Hf₂TiS₃Se₃ (space group #156), chlorine replacing selenium (site 1 of 3), 1/12 substitution by PBE+D3(BJ) → lattice parameter a 3.598 Å, lattice parameter c 17.51 Å, avg. dopant–NN distance (3 neighbors) 2.587 Å, volumetric strain based on volume per atom 0.065 %
Cd₂HgS₃ (space group #156) by GGA-PBE → lattice parameter a 4.206 Å, lattice parameter c 10.29 Å
AgAl₅ (space group #12) by r²SCAN → lattice parameter a 14.72 Å, b lattice parameter 2.895 Å, lattice parameter c 4.794 Å
MoReSn2S8 (space group Pmm2), Sb substituting for Sn (site 2 of 2), 1 in 4 by PBE+D3(BJ) → lattice parameter a 3.299 Å, b lattice parameter 11.73 Å, lattice parameter c 6.226 Å, avg. dopant–NN distance (6 neighbors) 2.654 Å, volumetric strain based on volume per atom -0.314 %
LaRhSi₃ (space group #107), palladium replacing rhodium, 11.1% Pd substitution by GGA-PBEsol → lattice parameter a 4.248 Å, lattice parameter c 9.778 Å, avg. dopant–NN distance (5 neighbors) 2.419 Å, volumetric strain based on volume per atom 0.239 %
Na2AuAs (space group Cmcm) by GGA-PBE → lattice parameter a 8.927 Å, b lattice parameter 7.081 Å, lattice parameter c 5.917 Å; vs measured: a = 8.871 Å (on the paper's own axes)
Al2InGaP3As (space group Cm), Mg substituting for Al (next to 2 As and 2 P), 1 in 12 by GGA-PBE → lattice parameter a 13.38 Å, b lattice parameter 4.005 Å, lattice parameter c 6.952 Å, avg. dopant–NN distance (4 neighbors) 2.518 Å, volumetric strain based on volume per atom 0.597 %
TiSSe (space group #156), chlorine replacing selenium (site 3 of 3), 1/12 substitution by PBE+D3(BJ) → lattice parameter a 3.414 Å, lattice parameter c 17.27 Å, avg. dopant–NN distance (3 neighbors) 2.509 Å, volumetric strain based on volume per atom 0.395 %
Zr₄H₇O (space group #215), scandium replacing zirconium, 1/8 substitution by GGA-PBE → lattice parameter a 4.862 Å, avg. dopant–NN distance (8 neighbors) 2.103 Å, volumetric strain based on volume per atom -0.498 %
MgCd2Zn3O6 (space group P3m1), Ag substituting for Zn (site 2 of 3), 1 in 9 by GGA-PBE → lattice parameter a 3.413 Å, lattice parameter c 16.71 Å, avg. dopant–NN distance (4 neighbors) 2.267 Å, volumetric strain based on volume per atom 1.644 %
Cd₂ZnTe₃ (space group #119) by GGA-PBE → lattice parameter a 4.571 Å, lattice parameter c 19.48 Å, D_calc 5.491 g/cc, mean nearest-neighbor separation 2.780 Å, shortest interatomic distance 2.711 Å
Hf2SiGeO8 (space group Immm) by GGA-PBE → lattice parameter a 6.064 Å, b lattice parameter 6.506 Å, lattice parameter c 6.641 Å, D_calc 7.425 g/cc, mean nearest-neighbor separation 1.893 Å, average nearest-neighbor distance around Hf (CN = 6) 2.081 Å
Mg₂Hg₂SeS₃ (space group #42), bromine replacing sulfur (site 1 of 2), 1/12 substitution by r²SCAN → lattice parameter a 8.316 Å, b lattice parameter 8.498 Å, lattice parameter c 11.67 Å, avg. dopant–NN distance (4 neighbors) 2.914 Å, volumetric strain based on volume per atom 2.671 %
BiAuO3 (space group Ama2), N substituting for O (1-fold site), 16.7% N by GGA-PBEsol → lattice parameter a 5.662 Å, b lattice parameter 13.37 Å, lattice parameter c 3.896 Å, volumetric strain based on volume per atom -0.732 %
TiWAl6 (space group P4/mmm), V substituting for W, 1 in 4 by r²SCAN → lattice parameter a 3.792 Å, lattice parameter c 8.406 Å, avg. dopant–NN distance (12 neighbors) 2.762 Å, volumetric strain based on volume per atom -0.185 %
W₃Ge₂Si₄ (space group #12) by GGA-PBE → lattice parameter a 8.636 Å, b lattice parameter 3.268 Å, lattice parameter c 9.823 Å, D_calc 10.47 g/cc, mean nearest-neighbor separation 2.625 Å, angle between the a and c axes of the conventional cell 112.2 °
Cd₃ZnSe₄ (space group #215), arsenic replacing selenium, 1/16 substitution by GGA-PBEsol → lattice parameter a 5.968 Å, avg. dopant–NN distance (4 neighbors) 2.526 Å, volumetric strain based on volume per atom -0.263 %
K₂MgZnF₆ (space group #225) by r²SCAN → lattice parameter a 8.026 Å
InGaAl₂N₄ (space group #8) by GGA-PBEsol → lattice parameter a 11.90 Å, b lattice parameter 3.222 Å, lattice parameter c 5.601 Å, D_calc 5.149 g/cc, mean nearest-neighbor separation 1.929 Å, angle between the a and c axes of the conventional cell 117.8 °
NbSiAs (space group #129), germanium replacing silicon, 1/8 substitution by GGA-PBEsol → lattice parameter a 3.485 Å, lattice parameter c 7.886 Å, avg. dopant–NN distance (8 neighbors) 2.582 Å, volumetric strain based on volume per atom 0.581 %
GaB₂P₃ (space group #156) by GGA-PBEsol → lattice parameter a 6.782 Å, lattice parameter c 8.515 Å
anti-CdI2-type Ti₂O by GGA-PBE → lattice parameter a 2.979 Å, lattice parameter c 4.809 Å; vs measured: a = 2.96 Å (anti-CdI2 type, 298 K)
cinnabar-type CdTe by GGA-PBE → lattice parameter a 4.618 Å, lattice parameter c 10.48 Å, D_calc 6.177 g/cc, mean nearest-neighbor separation 2.892 Å, shortest interatomic distance 2.892 Å; vs measured: CdTe (F-43m): density 5.85 g/cm³ (300 K)
Mo₂S₃Se (space group #187), rhenium replacing molybdenum (site 1 of 3), 1/12 substitution by PBE+D3(BJ) → lattice parameter a 3.170 Å, lattice parameter c 24.43 Å, avg. dopant–NN distance (6 neighbors) 2.451 Å, volumetric strain based on volume per atom -0.701 %
Ag₃In₂Sn (space group #123) by r²SCAN → lattice parameter a 3.086 Å, lattice parameter c 13.14 Å
Be₂MnCo (space group #225) by GGA-PBEsol → lattice parameter a 5.247 Å
GeSSe (space group Cc), Ga substituting for Ge, 25% Ga by GGA-PBE → lattice parameter a 8.195 Å, b lattice parameter 7.939 Å, lattice parameter c 6.241 Å, avg. dopant–NN distance (4 neighbors) 2.400 Å, volumetric strain based on volume per atom -3.701 %
ZnIn₂S₄ (space group #141), lithium replacing zinc, 1/4 substitution by GGA-PBEsol → lattice parameter a 7.469 Å, lattice parameter c 10.67 Å, avg. dopant–NN distance (4 neighbors) 2.415 Å, volumetric strain based on volume per atom 0.432 %
rock-salt PbTe (space group #225), mercury replacing lead, 1/16 substitution by r²SCAN → lattice parameter a 6.514 Å, avg. dopant–NN distance (6 neighbors) 3.185 Å, volumetric strain based on volume per atom -1.042 %
WSeS (space group #12) by PBE+D3(BJ) → lattice parameter a 25.64 Å, b lattice parameter 3.216 Å, lattice parameter c 5.557 Å, D_calc 8.719 g/cc, mean nearest-neighbor separation 2.447 Å, angle between the a and c axes of the conventional cell 101.4 °
ZrSiC₂ (space group #186), scandium replacing zirconium, 25% Sc substitution by GGA-PBEsol → lattice parameter a 3.328 Å, lattice parameter c 10.94 Å, avg. dopant–NN distance (4 neighbors) 2.155 Å, volumetric strain based on volume per atom -0.690 %
In₅P₃As₂ (space group #8), germanium replacing arsenic (site 2 of 2), 1/6 substitution by GGA-PBEsol → lattice parameter a 7.296 Å, b lattice parameter 4.216 Å, lattice parameter c 17.39 Å, avg. dopant–NN distance (4 neighbors) 2.580 Å, volumetric strain based on volume per atom 0.010 %